First-principles data

When the (001) facet of YAu$_2$ (#139) (slab thickness = 8.9 Å) is calculated with DFT-r2SCAN, the calculated E$_{gap}$ is 0.00 eV. We ran HISS on NiPdAuZn$_3$ (#139) and found that its calculated E$_{gap}$ is 0.00 eV. We ran DFT-PBEsol on the (11$\bar{2}$0) facet of Pb$_2$TaRuO$_6$ (#148) (slab thickness = 8.5 Å) and found that its calculated E$_{gap}$ is 0.00 eV. We ran DFT (LDA) on the (100) surface of TiCoGe (Pnma) (6.1 Å film) and found that its calculated E$_{gap}$ is 0.00 eV. We ran DFT-PBEsol on the (10$\bar{1}$0) facet of La$_3$CSb (#194) (slab thickness = 12.1 Å) and found that its calculated E$_{gap}$ is 0.00 eV. We ran HISS on the (11-20) surface of RbCdInCl6 (P312) (10.0 Å film) and found that its calculated E$_{gap}$ is 5.27 eV. We ran SOGGA on Zr$_2$NbCN$_2$ (#164) and found that its calculated E$_{gap}$ is 0.00 eV. When the (010) facet of GaAlS$_2$Se (#8) (slab thickness = 7.5 Å) is calculated with DFT-HSE06, the calculated E$_{gap}$ is 3.08 eV. We ran HSE12s on CaY$_3$Zr$_2$N$_6$ (#12) and found that its calculated E$_{gap}$ is 0.00 eV. We ran DFT-HSE06 on the (001) surface of CsLiCl2 (P4/nmm) (9.4 Å film) and found that its calculated E$_{gap}$ is 6.00 eV. When the (110) facet of Zr$_2$TaRh (#123) (slab thickness = 4.6 Å) is calculated with PBEsol+DMFT, the calculated E$_{gap}$ is 0.00 eV. When the (10$\bar{1}$0) facet of Y$_2$Ir$_3$Ga (#194) (slab thickness = 4.7 Å) is calculated with DFT-HSE06, the calculated E$_{gap}$ is 0.00 eV. We ran vdW-DF-cx on a (11-20) film of Ti2SnN (about 8 Å thick (on the ordered crystal's own axes), with Si for the outermost Sn) and found that its calculated E$_{gap}$ is 0.00 eV. We ran DFT-r2SCAN on a thin (11$\bar{2}$0)-oriented layer of Y$_3$C$_2$ (approximately 7 Å thick, with Sc on the outermost Y sites) and found that its calculated E$_{gap}$ is 0.00 eV. When Ba4SiGe (R-3m) is calculated with GW (G₀W₀@r2SCAN), the calculated E$_{gap}$ is 0.26 eV. We ran OFR2 on Ba$_2$OHI (#12) and found that its calculated E$_{gap}$ is 3.09 eV. When the (0001) facet of Au$_2$Ga$_2$Sb (#194) (slab thickness = 6.4 Å) is calculated with HISS+SOC, the calculated E$_{gap}$ is 0.00 eV. We ran DFT-r2SCAN on the (010) facet of CdZnO$_2$ (#36) (slab thickness = 19.0 Å) and found that its calculated E$_{gap}$ is 0.21 eV. We ran DFT-HSE06 on the (010) facet of La$_5$RuSn$_2$ (#55) (slab thickness = 12.5 Å) and found that its calculated E$_{gap}$ is 0.00 eV. We ran DFT-HSE06 on EuCuGa2 (Cmcm) and found that its calculated E$_{gap}$ is 0.00 eV. When the (110) facet of YAu$_8$Al$_2$ (#12) (slab thickness = 4.0 Å) is calculated with DFT-r2SCAN, the calculated E$_{gap}$ is 0.00 eV. When HfV$_2$Mo$_3$Si$_3$ (#38) is calculated with DFT-r2SCAN, the calculated E$_{gap}$ is 0.00 eV. When LiCu$_2$Ag$_2$Zn$_4$ (#71) is calculated with DFT-PBEsol, the calculated E$_{gap}$ is 0.00 eV. We ran HISS on the (11$\bar{2}$0) facet of CdZn$_3$Se$_2$Te$_2$ (#160) (slab thickness = 8.4 Å) and found that its calculated E$_{gap}$ is 2.82 eV. We ran DFT-r2SCAN on NbTi$_2$C$_3$ (#164) and found that its calculated E$_{gap}$ is 0.00 eV. We ran DFT-r2SCAN on TaVSi (#129) and found that its calculated E$_{gap}$ is 0.00 eV. When the (100) facet of Hg$_2$SiS$_4$ (#121) (slab thickness = 8.7 Å) is calculated with HSEsol, the calculated E$_{gap}$ is 2.77 eV. When the (010) facet of NbPtSi (#62) (slab thickness = 9.5 Å) is calculated with DFT-r2SCAN, the calculated E$_{gap}$ is 0.00 eV. We ran DFT-HSE06 on KInSbH (#160) and found that its calculated E$_{gap}$ is 1.43 eV. We ran HISS on the (11$\bar{2}$0) facet of TaW$_2$MoP$_4$ (#187) (slab thickness = 6.5 Å) and found that its calculated E$_{gap}$ is 0.00 eV. When NiCu$_3$ (#139) is calculated with WC, the calculated E$_{gap}$ is 0.00 eV. Experimentally, Cu0.75Ni0.25 (alloy, Fm-3m) has a band gap of 0 eV (metallic, no gap). We ran WC on Ba2CoWO6 (Fm-3m) and found that its calculated E$_{gap}$ is 0.00 eV. Experiment gives Ba2CoWO6 (Fm-3m) an optical gap of 2.32 eV (powder, surface photovoltage at room temperature).